compound  symmetry  functional  remark  volume [A^3/atom]  expt.
La5Ge3  P63/mcm  vdW-DF-cx  -  29  -
calcite-type VBO3  R-3c  r²SCANh  -  9  volume = 8.64 Å³/atom (diffraction)
Bi2Mo3O12  P21/c  LDA  -  13  volume = 13.99 Å³/atom (diffraction)
MgTa2O6  P42/mnm  revPBE  -  12  volume = 11.38 Å³/atom (diffraction)
CaTaO2N  Pmc21  HSEsol  -  12  -
V5Ge3  I4/mcm  revPBE  -  14  V5Ge3 (P63/mcm): volume = 14.23 Å³/atom (diffraction)
eta-AuSn4  Ccce  MACE-MPA-0 (a learned potential that was trained on PBE), at its own relaxed structure and not DFT's  -  26  AuSn4 (Aea2): volume = 24.84 Å³/atom (diffraction)
fergusonite LaNbO4  C2/c  revPBE+D3  -  14  volume = 13.95 Å³/atom (diffraction)
(NH4)6Sb4(SO4)3F12  P3  PBE0  it relaxed far from the starting structure  11  -
Ca3WO6  P21/c  HSEsol  -  13  volume = 12.91 Å³/atom (diffraction)
AgI  F-43m  r²SCAN+D3  -  35  volume = 34.31 Å³/atom (diffraction)
orthorhombic GeS  Pnma  LAK  -  25  volume = 20.48 Å³/atom (diffraction)